Calculated properties

With PBE+D3(BJ), we obtain for substitutional bismuth on the molybdenum site (Bi$_{\mathrm{Mo}}$) (site 3 of 3) in Mo$_3$S$_6$Se$_2$W [Cm] (1 out of 6) a calculated E$_{LUMO}$ − E$_{HOMO}$ of 0.000 eV.

Calculations on the neutral nitrogen interstitial (N$_{\mathrm{i}}$) in Rh$_3$W [P6$_3$/mmc] (biaxially strained by +1% in the (0001) plane, cell of 24 atoms) with DFT-PBE yield an average DOS within approximately ±0.4 eV of the Fermi level of 0.763 states/eV per atom.

Calculations on a (11$\bar{2}$0) slab of C$_2$SiV [P3m1] (6.3 Å thick film) with DFT-PBE yield a γ$_{surf}$ of 2.2 J m-2.

With HSE06@PBE, we obtain for a two-dimensional crystal of S$_3$Se$_7$Sn$_5$ [Cm] (layer number N = 1) a calculated minimum direct energy gap of 1.498 eV.

With rigid-ion Morse (force field), we obtain for BaO$_6$SrTi$_2$ [R3m] (remark: doubtful) an average volume per atom of 12 Å³/atom.

With DFT (LDA), we obtain for the (010) surface of Sb4Se3Te3 [C2/m] (4.2 Å film) an E$_{vac}$ − E$_{VBM}$ of 5.3 eV.

Calculations on a neutral missing copper atom (V$_{\mathrm{Cu}}$) in stannite Cu$_2$GeS$_4$Zn (32-atom host supercell, chemical potentials taken from the elemental phases) with DFT-PBEsol yield a formation energy E$_f$ of 0.7 eV.

Calculations on Ga2CS [R3m] with DFT-PBE yield a length of lattice vector a of 3.540 Å, a unit-cell parameter c of 18.67 Å, a D$_{calc}$ of 4.512 g/cm^3, a mean nearest-neighbour (NN) spacing of 2.106 Å and a closest atom–atom distance of 1.990 Å.

With AM05, we obtain for neutral antisite lithium on the cobalt sublattice (Li$_{\mathrm{Co}}$) (site 1 of 2) in Co$_2$Li [P6$_3$/mmc] (periodic cell with 36 atoms) an average DOS within approximately ±0.4 eV of the Fermi level of 0.993 states/eV per atom, a spin polarisation of the electronic states near the Fermi level of -57.75 %, a total magnetization of the cell of 33.44 μB and a maximum atom-resolved spin moment of 1.583 μB.

Calculations on AlF$_3$ [R$\bar{3}$m] with LAK yield an average volume per atom of 12 Å³/atom. Experimentally, AlF3 (R-3c) has a volume of 10.90 Å³/atom (diffraction).

Calculations on a (010) slab of monoclinic O$_2$Zr [P2$_1$/c] (7.8 Å thick film) with DFT (LDA) yield an electron affinity of 1.8 eV. Experimentally, O2Zr (phase not stated) has an electron affinity of 2.5 eV.

With DFT-PBEsol, we obtain for BAl2As2Sb [Imm2] a length of lattice vector a of 3.886 Å, a lattice constant b of 11.68 Å, a unit-cell parameter c of 5.615 Å, a D$_{calc}$ of 4.384 g/cm^3, a mean nearest-neighbour (NN) spacing of 2.249 Å and a closest atom–atom distance of 2.090 Å.

Calculations on the (100) surface of WMoSi4 [Cmmm] (11.4 Å film) with DFT (r2SCAN) yield a calculated electronic band gap of 0.0 eV.

With DFT-PBEsol, we obtain for Cu$_3$TaTe$_4$ [P$\bar{4}$3m] a length of lattice vector a of 5.862 Å, a D$_{calc}$ of 7.269 g/cm^3, a mean nearest-neighbour (NN) spacing of 2.587 Å and an average distance d$_{avg}$ from Te to the 4 nearest atoms of 2.596 Å. In the lab, it shows a = 5.928 Å (powder, X-ray diffraction).

With DFT (LDA), we obtain for a (110) slab of beta-brass (CuZn) (8.4 Å thick film) (remark: doubtful: it includes the strain energy of another functional's geometry) a γ$_{surf}$ of 1.6 J m-2.

With DFT-PBE, we obtain for the (100) surface of LiMnAsO4 [I-4] (5.0 Å film) (remark: doubtful) a calculated electronic band gap of 0.9 eV.